Computed values

SevenNet-0+D3(BJ) (machine-learned potential) predicts that GeHf4O16SiSn2 (space group #47) has a formation energy of -2.8 eV/atom.
PBEsol gives Cd3HgSSe2Te (space group #8) a formation energy of -0.4 eV/atom.
WC predicts that L12 Cu3Au (space group Pm-3m) (remark: doubtful: it includes the strain energy of another functional's geometry) has a formation energy of 0.0 eV/atom. Experiment gives Cu3Au (Pm-3m) a formation enthalpy of -28.45 kJ/mol (quoted from Orr).
PBE predicts that BaCaO8Pt3 (space group #160) (remark: doubtful: it includes the strain energy of another functional's geometry) has a formation energy of -1.3 eV/atom.
PBEsol gives O2Ti-II (remark: doubtful: it includes the strain energy of another functional's geometry) a formation energy of -3.1 eV/atom. Experiment gives O2Ti (phase not stated) a formation enthalpy of -944.7 kJ/mol (298 K).
PET-OMAD-S (machine-learned potential) gives GeSiW (space group #65) a formation energy of -0.2 eV/atom.
PBE predicts that BaO6SrTi2 (space group #160) has a formation energy of -3.1 eV/atom.
rev-vdW-DF2 predicts that B2InN3 (space group #167) has a formation energy of -0.6 eV/atom.
PBE gives MoN2Ta (space group #164) a formation energy of -0.7 eV/atom.
BLYP predicts that HfS6Sr2Zr (space group #87) (remark: doubtful: it includes the strain energy of another functional's geometry) has a formation energy of -1.8 eV/atom.
SevenNet-l3i5 (machine-learned potential) predicts that Hg2ZnSSe2 (space group Cm) has a formation energy of -0.4 eV/atom.
PET-MAD-S 1.6 (machine-learned potential) gives CdHg3Te6Zn2 (space group #1) a formation energy of -0.4 eV/atom.
PBE+D3(BJ) predicts that MgO3Zn2 (space group #156) (remark: doubtful: it includes the strain energy of another functional's geometry) has a formation energy of -1.8 eV/atom.
SevenNet-l3i5+D3(BJ) (machine-learned potential) predicts that pyrochlore Bi2O7Sn2 has a formation energy of -1.6 eV/atom.
r²SCAN gives Zn3F2Br4 (space group I4/mmm) (remark: doubtful: it includes the strain energy of another functional's geometry) a formation energy of -1.4 eV/atom.
rev-vdW-DF2 gives Bi2Sb2SeTe5 (space group #6) a formation energy of -0.2 eV/atom.
PBE gives CoCrCu (space group #44) a formation energy of 0.2 eV/atom.
PBE gives AsGaInN (space group #160) a formation energy of 0.2 eV/atom.
PET-MAD-S 1.6 (machine-learned potential) gives As4HfMo (space group #8) a formation energy of -0.5 eV/atom.
r²SCAN gives Ag2Mg (space group #227) (remark: doubtful: it includes the strain energy of another functional's geometry) a formation energy of 0.0 eV/atom.
SevenNet-0 (machine-learned potential) predicts that B2NP (space group #160) has a formation energy of -0.3 eV/atom.
r2SCAN+D3(BJ) predicts that a two-dimensional (2D) nanosheet of O3Sn2Zn (space group #11) (1 layer) (remark: doubtful: it relaxed to a cell whose proportions differ from the given one's by over 8%) has a formation energy of -1.3 eV/atom.
PBE+D3(BJ) predicts that Bi2Sb6SeSTe10 (space group Pm) has a formation energy of -0.2 eV/atom.
PBEsol gives Ag6AuIn4Ni (space group #8) a formation energy of -0.1 eV/atom.